First-principles data

At the r2SCAN+D3(BJ) level, GaBNAs (P-6m2, no. 187) shows a harmonic average of the effective mass of holes over crystal directions of 0.190 m0.
At the HSE06 level, Ti3InB (Pm-3m, no. 221) shows a polycrystalline Poisson's ratio ν (Hill average) of 0.191, an aggregate compressional wave velocity VP of 7.145 km s⁻¹, a shear sound speed (polycrystalline) of 4.416 km s⁻¹ and a θD from elastic constants of 576.9 K.
At the HSE06 level, CdGaSbSe (R3m, no. 160) (on the lattice of CdGaAsSe) shows a calculated band gap of 1.21 eV.
According to PBEsol, LiCdBiF6 (P3, no. 143) has a harmonic average of the effective mass of holes over crystal directions of 1.659 m0, a G_VRH of 31.35 GPa, a Hill-averaged Young's modulus of 83.10 GPa, an elastic stiffness c11 of 107.1 GPa and an elastic stiffness c12 of 56.73 GPa.
Measurements on unstrained MoTe2 (P63/mmc) find a volume of 24.96 Å³/atom (diffraction). According to BEEF-vdW, 2H-MoTe2 (P63/mmc, no. 194) (-1% biaxial strain in the (0001) plane) has an average volume per atom of 26.5 Å³ per atom.
Experimentally, SiC (P63mc) has a volume of 10.36 Å³/atom (6-layer polytype, diffraction). At the PBEsol+D3(BJ) level, 6H-SiC shows an average volume per atom of 10.2 Å³ per atom.
According to MS-B86bl, LuAg2GaS4 (I-4, no. 82) has a ΔEf of -0.76 eV per atom.
At the PBEsol level, CsTaOBrCl3 (P1, no. 1) shows a G_VRH of 7.22 GPa, a Hill-averaged Young's modulus of 17.40 GPa, a highest Γ-point phonon frequency of the simulation cell of 572.7 cm-1, a mixing energy relative to CsTaOCl4 and CsTaOBr4 in the C2 structure of 2.104 meV per atom, a polycrystalline Poisson's ratio ν (Hill average) of 0.204 and an aggregate compressional wave velocity VP of 2.128 km s⁻¹.
In experiments on SrTiO3 (Pm-3m), the formation enthalpy is -1671 kJ/mol, or -3.463 eV/atom (298 K, Kubaschewski's thermochemical tables). At the SCAN level, SrTiO3 (P21/m) (remark: doubtful: it includes the strain energy of another functional's geometry) shows a ΔEf of -3.43 eV per atom.
According to PET-MAD-S 1.6 (machine-learned potential), Ta3Ru2In3 (P-62m, no. 189) has a ΔEf of -0.11 eV per atom.
At the rVV10 level, ordered Sn0.25Ge0.75S (P3m1, no. 156) shows an average volume per atom of 25.2 Å³ per atom.
Experiment gives unstrained Cs2PuCl6 (P-3m1) a volume of 32.26 Å³/atom (diffraction). At the r2SCAN level, Cs2PuCl6 (P-3m1, no. 164) (+0.8% biaxial strain in the (11-20) plane) shows an average volume per atom of 33.5 Å³ per atom.
At the r2SCAN level, MgIrZn2 (I4/mmm, no. 139) (remark: without LO-TO splitting) shows a maximum zone-center phonon frequency (no LO-TO splitting) of 304 cm-1.
According to r2SCAN, Ca2CdCuGa6 (C222) has a ΔEf of -0.41 eV per atom.
At the PET-OMat-S+D3(BJ) (machine-learned potential) level, Ga2Te5 (Cmc21, no. 36) shows an average volume per atom of 31.0 Å³ per atom.
According to mBJ, ordered CaS0.5Se0.5 (R-3m, no. 166) (+1.5% uniaxial strain along [0001]) has a calculated min. direct gap of 3.702 eV.
At the r2SCAN level, Zn2LaCu (F-43m, no. 216) shows a ΔEf of -0.18 eV per atom.
At the evGW@r2SCAN level, ordered RbBr0.75I0.25 (Cmmm, no. 65) shows a calculated band gap of 7.22 eV.
At the LAK level, Pb3Ge3Si2 (Pmm2, no. 25) (remark: doubtful: it includes the strain energy of another functional's geometry) shows a ΔEf of 0.32 eV per atom.
At the OFR2 level, Pd7Cu (Fm-3m, no. 225) shows an average volume per atom of 14.3 Å³ per atom.
At the LDA level, Sn3Si4Ge7 (R3m, no. 160) shows a ΔEf of 0.08 eV per atom.
According to r2SCAN, YNiGa2 (R-3m, no. 166) (on the lattice of YNiSi2) has a density of electronic states g(E) within roughly 0.2 eV on either side of the Fermi level of 0.441 states/eV per atom, an average Fermi velocity of 5.376 10⁵ m/s, a direction-averaged ωp of 4.939 eV, an ab-plane unscreened plasma frequency of 5.646 eV, an intraband plasma frequency ωp (E ∥ c) of 3.067 eV and a mean ρ0 × λ over crystal directions of 12.99 10⁻¹⁶ Ω m².
At the PBEsol level, MgTaGe (P4/nmm, no. 129) shows an electrical resistivity at 300 K of 20.6 micro-ohm cm.
According to r2SCANh, ordered Sn0.5Ge0.5O2 (I-4m2, no. 119) (-2.4% biaxial strain in the (001) plane) has a calculated band gap of 3.01 eV.